At the PBE+U level, CrGa2O8Sr3 [P21, no. 4] shows a formation energy from the elements of -2.66 eV per atom.
At the r²SCAN level, CsMn2P2 [I4/mmm] (remark: doubtful: the run may have ended in a false, metastable or unconverged electronic or spin state) shows a mean atomic volume of 21.4 Å³ per atom. In the lab, it shows a volume of 23.87 Å³/atom (diffraction).
At the PBEsol level, AsBPSc [R3m, no. 160] shows a lowest zone-centre optic mode frequency (negative when imaginary) of 19.09 1/cm.
According to PBEsol, a 2D sheet of BiSbTe3 (+3% in-plane biaxial strain) has a valence band maximum below the vacuum level of 5.32 eV.
According to PBEsol, sulvanite-type Cu3Te4V has a lowest zone-centre optic mode frequency (negative when imaginary) of 60.90 1/cm.
At the PBE+D3(BJ) level, ordered In0.75Ga0.25Te0.25Se0.75 [P3m1, no. 156] (-1% strain applied along the [0001] axis) shows a strain energy of 0.372 meV/atom and a uniaxial stress (tension positive) of -0.372 GPa.
According to CHGNet 0.3.0 (machine-learned potential), ordered Ba0.5Sr0.5TiO3 [P4/mmm, no. 123] (-0.8% strain applied along the [110] axis) has a mean atomic volume of 12.7 Å³ per atom.
At the WC level, CoPt2Ni [P3m1] (-1.5% biaxial strain in the (0001) plane) shows a net magnetization of 0.78 μB per atom.
At the LDA level, Sn2Pb6Se5Te3 [Pm] (remark: doubtful: the gap is so narrow that the bands may be inverted) shows an electron effective mass of 0.12 m_e.
At the PET-OMat-S (machine-learned potential) level, Mg2O3Zn [P-3m1, no. 164] (under biaxial strain of -0.8% in the (0001) plane) shows a strain energy of 1.397 meV/atom and an average in-plane stress (tensile positive) of -2.877 GPa.
At the HSE06 level, GeO8Ti3 [P312, no. 149] (uniaxial strain ∥ [0001]: -4.5%, transverse dimensions constant) shows a calculated band gap of 5.31 eV.
At the PET-OMat-S (machine-learned potential) level, GeO2 [P41212, no. 92] (at 4 GPa) shows a mean atomic volume of 13.5 Å³ per atom. In experiments on GeO2 (P42/mnm) at ambient pressure, the volume is 9.20 Å³/atom (diffraction).
At the PBE+D3(BJ) level, Hf2S5SeZr [P3m1, no. 156] (under biaxial strain of +1.5% in the (0001) plane) shows an electron effective mass of 0.73 m_e.
According to HSEsol, ordered Ga0.5Al0.5P0.5Sb0.5 [Pmm2, no. 25] (remark: doubtful: the step to a band edge, which was taken from another method's bands, may not hold here) has a calculated direct band gap of 1.018 eV.
According to LDA, Al2InGaS6 [R3] has a reciprocal of the direction-averaged inverse hole effective mass of 0.621 m_e.
At the r2SCAN+D3(BJ)+SOC level, ordered W0.5Mo0.5S2 [P-3m1, no. 164] (under biaxial strain of -0.5% in the (0001) plane) shows a mean atomic volume of 17.8 Å³ per atom.
At the PBEsol level, GeO2Pd [R-3m, no. 166] (under biaxial strain of -2.4% in the (0001) plane) shows a density of states N(E) averaged over approximately EF ± 0.2 eV of 0.677 states/eV per atom, a mean carrier speed at the Fermi energy of 2.240 10⁵ m/s and an average in-plane stress (tensile positive) of -4.138 GPa.
At the PBE level, monoclinic Cr3Se4 (+0.8% strain applied along the [010] axis) shows a density of states N(E) averaged over approximately EF ± 0.2 eV of 0.329 states/eV per atom, a spin polarization P close to the Fermi level of 81.97 %, a maximum local spin moment of 3.379 Bohr magnetons, a strain energy of 0.327 meV/atom and a uniaxial stress (tension positive) of 0.715 GPa. Measurements on unstrained Cr3Se4 (C2/m) find an ordered moment of 3 μB (for Cr, 4.2 K, Cr II site).
At the PBE level, Pt3Sn2Zn3 [Pmm2, no. 25] shows a density of states N(E) averaged over approximately EF ± 0.2 eV of 0.337 states/eV per atom.
At the LDA level, N5Ti4V [R-3m, no. 166] shows a density of states N(E) averaged over approximately EF ± 0.2 eV of 0.464 states/eV per atom.
According to GFN1-xTB (tight binding), ordered Ge0.25Si0.75 [P3m1, no. 156] (under biaxial strain of -2.4% in the (0001) plane) (remark: without LO-TO splitting) has an ω_max(Γ) of 478 1/cm. Measurements on Ge0.25Si0.75 (diamond-type random alloy, Fd-3m) find a highest zone-centre phonon of 502 cm⁻¹ (film, 300 K, Raman scattering).
According to rVV10, Sn5Ge3O8 [Imm2] has a formation energy from the elements of -1.35 eV per atom.
At the PET-OMAD-S (machine-learned potential) level, ordered Ta0.5Nb0.5Se4 [P422, no. 89] (under biaxial strain of +2.4% in the (001) plane) shows a strain energy of 9.078 meV/atom and an average in-plane stress (tensile positive) of 2.588 GPa.
At the LDA level, HfO6SnTe2Zr2 [Fmm2, no. 42] (remark: doubtful) shows a density of states N(E) averaged over approximately EF ± 0.4 eV of 0.147 states/eV per atom.
According to rSCAN, ellisite (AsS3Tl3) (at 2 GPa) has a mean atomic volume of 25.6 Å³ per atom. In the lab, AsS3Tl3 (R3m) at ambient pressure shows a volume of 26.41 Å³/atom (diffraction).
At the r²SCAN level, ordered Ga0.5Al0.5P0.75Sb0.25 [Pm, no. 6] shows a unit cell dimension a of 5.621 angstrom, a b-axis length of 3.980 angstrom, a lattice constant c of 7.973 angstrom, a ρ of 3.799 g/cc, a mean nearest-neighbour (NN) spacing of 2.401 angstrom and a lattice parameter β (conventional cell) of 90.12 degrees.
At the PBE level, HK [Fm-3m, no. 225] shows an average high-frequency dielectric constant of 2.734, a directionally averaged long-wavelength refractive index of 1.653 and an extraordinary minus ordinary refractive index of 0.000. In experiments on it, the refractive index is 1.453 (cubic, at 589 nm).
According to PBEsol, ordered Cd0.5Zn0.5S [P3m1, no. 156] (-1.2% strain applied along the [0001] axis) has a strain energy of 1.012 meV/atom and a uniaxial stress (tension positive) of -1.154 GPa.
At the PBE level, Zn4Te3O [P-43m] shows a mean atomic volume of 24.3 Å³ per atom.
At the PET-OMat-S+D3(BJ) (machine-learned potential) level, WMoSe3Te [P3m1] (-0.75% uniaxial strain along [1-100]) (remark: without LO-TO splitting) shows an ω_max(Γ) of 342 1/cm.
According to PBEsol, ordered In0.5GaAl0.5S3 [R3, no. 146] has a ρ of 4.215 g/cc, a mean nearest-neighbour (NN) spacing of 2.399 angstrom, a unit cell dimension a of 6.210 angstrom, a lattice constant c of 16.76 angstrom and an average distance from the S site to the atoms in its nearest-neighbour shell of 2.459 angstrom.
At the HSE06@PBE level, ordered Cd0.25Zn0.75S0.75Se0.25 [R3m, no. 160] (under biaxial strain of +3% in the (0001) plane) shows a calculated band gap of 2.22 eV.